Calculations on Zr2GeO6 [P-1] with PBE yield an E_f of -2.79 eV per atom.
Calculations on WSb2O6 [P21/c] with r2SCAN+D4 yield an E_f of -1.86 eV per atom.
Calculations on ordered K0.5Na0.5NiO2 [C2/m] with r2SCAN+U yield an E_f of -1.28 eV per atom.
With r²SCAN, we obtain for EuB2O3F2 [P21] an E_f of -3.14 eV per atom.
Calculations on Nb3IrB3 [C2/m] with PBE yield an E_f of -0.72 eV per atom.
Calculations on Ca3CdO4 [Cmmm] with r²SCAN yield an E_f of -2.74 eV per atom.
Calculations on LiMgP [P4/nmm] with LAK yield an E_f of -0.72 eV per atom.
Calculations on Be2PtS3 [P42/mmc] with HSEsol yield an E_f of -1.01 eV per atom.
With LAK, we obtain for KZn4P3 [R-3m] an E_f of -0.47 eV per atom.
Calculations on B1 RbF with r2SCAN+U yield an E_f of -2.88 eV per atom. As measured, RbF (Fm-3m) has a formation enthalpy of -558 kJ/mol, or -2.89 eV/atom (298 K, thermochemical tables).
Calculations on CaCrF5 [C2/c] with r²SCAN yield an E_f of -3.59 eV per atom.
With r2SCAN+D4, we obtain for BiSbTe2Se [R-3m] an E_f of -0.24 eV per atom.
With r²SCAN, we obtain for SrNi5As3 [Cmcm] an E_f of -0.55 eV per atom.
Calculations on LiCuS [P42/mmc] with r2SCAN+rVV10 yield an E_f of -0.72 eV per atom.
Calculations on RbOsCl6 [R-3] with r2SCAN+rVV10 yield an E_f of -1.16 eV per atom.
Calculations on Ca2Ti5O12 [P-1] with r²SCAN yield an E_f of -3.35 eV per atom.
With r²SCAN, we obtain for CsNa2BP2 [I4/mmm] an E_f of -0.53 eV per atom.
Calculations on Gd4O3N2 [Cm] with PBE yield an E_f of -2.55 eV per atom.
Calculations on CsRuF3 [Pm-3m] with r²SCAN yield an E_f of -1.99 eV per atom.
Calculations on Li13Co6RuO20 [P1] with r2SCAN+U yield an E_f of -1.71 eV per atom.
With r²SCAN, we obtain for KPbAs [P63/mmc] an E_f of -0.31 eV per atom.
With r2SCAN+U+rVV10, we obtain for Co2O3 [R-3c] an E_f of -1.18 eV per atom.
Calculations on ScNiGa [P63/mmc] with r²SCAN yield an E_f of -0.66 eV per atom.
With PBE, we obtain for La5Bi3I [P63/mcm] an E_f of -0.99 eV per atom.
Calculations on ordered Na0.5Li0.5SbO3 [C2/m] with HSE06 yield an E_f of -1.63 eV per atom.
Calculations on TaCl4 [C2/m] with r²SCAN yield an E_f of -1.57 eV per atom. Experimentally, it has a formation enthalpy of -705 kJ/mol (monoclinic, 298 K).
Calculations on Ba5Bi2O9Br2 [R32] with PBEsol yield an E_f of -2.08 eV per atom.
Calculations on VS2Br2 [C2/m] with r2SCAN+rVV10 yield an E_f of -0.82 eV per atom.
Calculations on PdSnF6 [I4/m] with r²SCAN yield an E_f of -2.20 eV per atom.
With r²SCAN, we obtain for TcPt3 [Pm-3m] an E_f of -0.04 eV per atom.
Calculations on KMn2PTe [I4mm] with r2SCAN+rVV10 yield an E_f of -0.77 eV per atom.
With HSEsol, we obtain for Cs2Pt3S4 [Fmmm] an E_f of -0.93 eV per atom.